DFT results

Compound & Symmetry & Case & Theory & Remark & Formation energy per atom [eV per atom] & measured \\
\hline
CO2 & Fm-3m & - & GGA-PBE & doubtful: it includes the strain energy of another functional's geometry & 2.08 & - \\
Pb2SrTeO6 & Fm-3m & - & GGA-PBEsol & - & -1.53 & - \\
AuGaS3 & Cc & - & GGA-PBEsol & - & -0.23 & - \\
Sc2InGaO6 & P-3m1 & - & r²SCAN & doubtful: it includes the strain energy of another functional's geometry & -2.73 & - \\
Pt3Al4 & C2/m & - & LAK & doubtful: it includes the strain energy of another functional's geometry & -0.76 & - \\
rhombohedral NbKO3 & - & - & GGA-PBEsol & - & -2.61 & NbKO3 (orthorhombic perovskite, Amm2): formation enthalpy = -1336 kJ/mol (powder, 298 K, oxide melt solution calorimetry with thermochemical cycle) \\
YFe2Si2 & I4/mmm & - & PET-OMat-S (machine-learned potential) & - & -0.68 & - \\
TaTiGe2Si2 & F222 & - & DFT-LDA & - & -0.50 & - \\
WVZrC2 & R3m & - & DFT-LDA & doubtful: it includes the strain energy of another functional's geometry & -0.46 & - \\
ScAlO3 & R-3 & R3 order with 36% unlike pairs & GGA-PBEsol & - & -3.29 & - \\
TaMoS2Te2 & P3m1 & - & LAK & doubtful: it includes the strain energy of another functional's geometry & -0.61 & - \\
Nb2CaPbO6 & P4/mmm & - & optB86b-vdW & doubtful: it includes the strain energy of another functional's geometry & -2.51 & - \\
Zn3S2Se & P31m & - & PET-OMat-S (machine-learned potential) & - & -0.77 & - \\
ZnNi3Cr2 & P4/mmm & - & vdW-DF2 & doubtful: it includes the strain energy of another functional's geometry & 0.06 & - \\
ordered HfGa0.5Al0.5 & Cmmm & - & GGA-PBE & - & -0.36 & - \\
NbHf2N3 & Cmcm & - & GGA-PBEsol & - & -1.73 & - \\
ordered Mg0.4Zn0.6O & R3m & - & LAK & doubtful: it includes the strain energy of another functional's geometry & -2.25 & - \\
ZnSn3O4 & Pmm2 & - & r2SCAN+D3(BJ) & - & -1.33 & - \\
Co2Ti & P6_3/mmc & - & rVV10 & doubtful: it includes the strain energy of another functional's geometry & -0.29 & - \\
MoNbSe4 & - & 2D slab & r²SCAN & doubtful: it includes the strain energy of another functional's geometry & -0.84 & - \\
Hf2TaC3 & I4/mmm & - & r²SCAN & doubtful: it includes the strain energy of another functional's geometry & -1.05 & - \\
CdI2-type MgI2 & - & - & SevenNet-0+D3(BJ) (machine-learned potential) & - & -1.38 & formation enthalpy = -86 kcal/mol (298 K) \\
Ti2HfPb3O9 & P4mm & - & GGA-PBE & - & -2.40 & - \\
GaCuSe2 & P4/mmm & - & GGA-PBE & - & -0.25 & GaCuSe2 (I-42d): formation enthalpy = -316.6 kJ/mol \\
FeCo2Ni4Cu & Pmm2 & - & vdW-DF2 & doubtful: it includes the strain energy of another functional's geometry & 0.11 & - \\
Ge2C & Fd-3m & - & GGA-PBE & - & 0.85 & - \\
ZrHfY4Si2O14 & Cm & - & GGA-PBE & - & -3.35 & - \\
RuLaBa2O6 & R-3 & - & vdW-DF-cx & - & -2.67 & - \\
CdCsN3O6 & R3 & - & MACE-MPA-0+D3(BJ) (machine-learned potential) & - & -0.90 & - \\
NiPtRu2 & C2/m & - & MACE-MPA-0 (machine-learned potential) & - & 0.10 & - \\
ordered CdSe0.5Te0.5 & Pmc2_1 & - & SevenNet-0 (machine-learned potential) & - & -0.55 & - \\
TiSi3O8 & Immm & - & SevenNet-l3i5+D3(BJ) (machine-learned potential) & - & -2.76 & - \\